DFT results

Q: What does mBEEF give for the (001) surface of YZr4N4 [I4/m] (6.8 Å film)?
A: The work function is 2.33 eV.

Task: estimate the PET-OMat-S (machine-learned potential) result for the (010) LaYIrGa surface [Amm2, orthorhombic] (8.3 Å thick).
Answer: surface energy 0.73 J/m²

Q: What does HSE give for the (001) surface of Ni3P [Cmcm] (6.6 Å film) (remark: doubtful: it includes the strain energy of another functional's geometry)?
A: The surface energy is 1.98 J/m².

Q: What does r²SCAN give for a neutral Pt-on-Ga antisite in VPtGa [I4mm] (27-atom cell)?
A: The density of states within about 0.4 eV of the Fermi level is 0.542 states/eV per atom.

Q: What does vdW-DF2 give for ScPtZn [Cmcm, orthorhombic]?
A: The density of states within about 0.4 eV of the Fermi level is 0.516 states/eV per atom.

Q: What does HSE give for Pb replacing In (site 2 of 2) in In₂Al₄N₅As [P3m1, trigonal] (1 of 8 replaced)?
A: The theoretical gap between filled and empty levels is 0.000 eV.

Task: estimate the MN15 result for Re replacing Li (3-fold site) in anticotunnite lithia (x_Re = 3.12%) (remark: doubtful).
Answer: theoretical widest gap near the Fermi level 4.905 eV
When undoped Li2O (Fm-3m) is measured, the band gap is 8.0 eV.

Q: What does TASK give for Ni₂Ge₃O₈ [C2/m, monoclinic]?
A: The largest spin moment on one atom is 1.716 μB.

Q: What does r²SCAN give for Cd replacing Bi in ScTl₂BiS₄ [P2/m, monoclinic] (1 of 4 replaced)?
A: The substitution energy is 0.18 eV.

Task: estimate the LDA result for Hf replacing vanadium in V₄Co₅Sb₅ [I-4, tetragonal] (1 of 8 replaced) (remark: doubtful: it includes the strain energy of another functional's geometry).
Answer: substitution energy -0.50 eV

Task: estimate the r²SCAN result for the (100) YSc₂ZrSb₂ surface [I4mm, tetragonal] (6.2 Å thick).
Answer: work function 3.35 eV

Q: What does rev-vdW-DF2 give for MnFe2Ni4Ga [Amm2] (remark: doubtful: it includes the strain energy of another functional's geometry)?
A: The energy of mixing from MnFe6Ga and MnNi6Ga in the P-6m2 structure is 47.74 meV/atom.

Task: estimate the PET-OMAD-S (machine-learned potential) result for CaLaY₂C₈ [Imma, orthorhombic].
Answer: formation energy -0.05 eV per atom

Q: What does optPBE-vdW give for Ni replacing Co (site 1 of 3) in Co₆Pd [R-3m, rhombohedral] (x_Ni = 4.17%)?
A: The density of states within about 0.4 eV of the Fermi level is 1.130 states/eV per atom, the spin polarisation near the Fermi level is -68.20 %, the net spin moment of the cell is 40.17 μB and the largest spin moment on one atom is 1.741 μB.

Task: estimate the MACE-MPA-0 (machine-learned potential) result for SrPtO₃ [Cmcm, orthorhombic].
Answer: formation energy -1.66 eV per atom

Q: What does HSE give for molybdenum diphosphide (MoP₂) [Cmc2₁, orthorhombic]?
A: The density of states within about 0.2 eV of the Fermi level is 0.119 states/eV per atom.

Q: What does GGA-PBEsol give for the (100) Ba₂GaSnAs surface [P2₁/m, monoclinic] (22.6 Å thick)?
A: The surface energy is 0.31 J/m².

Q: What does r²SCAN give for the neutral O vacancy (site 5 of 8) in TiHf₂NbO₈ [Pmm2, orthorhombic] (24-atom supercell)?
A: The mean outward shift of the defect site's first shell of neighbours is 0.020 Å and the largest shift of a host atom is 0.131 Å.

Q: What does HISS+SOC give for Ni₂SnSb [Pmmn, orthorhombic]?
A: The theoretical band gap is 0.00 eV.

Q: What does EAM (force field) give for MoPt₆Ni₅ [Immm, orthorhombic]?
A: The bulk modulus is 209 GPa.

Q: What does HSE give for the (100) LaZn₂GaGe surface [Imm2, orthorhombic] (8.5 Å thick)?
A: The theoretical band gap is 0.00 eV.

Q: What does GGA-PBEsol give for the (110) ZrPtZnIn surface [F-43m, cubic] (4.6 Å thick)?
A: The work function is 4.46 eV.

Q: What does BLYP give for a neutral O interstitial in Y₃Zn₁₁ [C2/m, monoclinic] (Y-rich case, periodic cell with 28 atoms) (remark: doubtful: it includes the strain energy of another functional's geometry)?
A: The formation energy is -3.40 eV.

Task: estimate the r²SCAN result for Zr₃Pd₄As₄ [I-42m, tetragonal].
Answer: hole mass (harmonic mean over directions) 0.313 m_e

Q: What does r²SCAN give for Ta replacing Zr (site 3 of 3) in ZrNbCN [P3m1, trigonal] (1 of 12 replaced)?
A: The density of states within about 0.4 eV of the Fermi level is 0.276 states/eV per atom.

Q: What does HSE give for Ti replacing Ge in pyrite-type GeN₂ [Pa-3, cubic] (1 of 8 replaced)?
A: The theoretical widest gap near the Fermi level is 2.112 eV and the theoretical gap between filled and empty levels is 2.112 eV.

Task: estimate the BLYP result for F replacing O (site 2 of 3) in Ru₂O₅ [C2/c, monoclinic] (1 of 20 replaced) (remark: doubtful: it includes the strain energy of another functional's geometry).
Answer: substitution energy -1.35 eV

Task: estimate the r2SCAN+rVV10 result for Fe₂Pt₃ [Fdd2, orthorhombic] (remark: doubtful: it includes the strain energy of another functional's geometry).
Answer: formation energy -0.23 eV per atom

Task: estimate the GGA-PBEsol result for the (100) surface of CeAgAs2 [P4/nmm] (6.1 Å film).
Answer: mean distance to the nearest neighbour 2.738 Å, distance between the film's outermost nuclei 4.077 Å and shortest distance between two atoms 2.579 Å

Task: estimate the r2SCAN+SOC result for P replacing Te (site 3 of 3) in ZrMoSeTe₃ [P3m1, trigonal] (1 of 12 replaced) (remark: doubtful: it includes the strain energy of another functional's geometry).
Answer: substitution energy 1.11 eV

Task: estimate the r²SCAN result for Hf₂N₂Se [P-3m1, trigonal].
Answer: density 10.29 g/cm³, mean distance to the nearest neighbour 2.283 Å and mean distance from Hf to its 4 nearest neighbours 2.136 Å

Q: What does HSE give for the (100) V₇Mo₂ surface [C2/m, monoclinic] (9.0 Å thick)?
A: The theoretical band gap is 0.00 eV.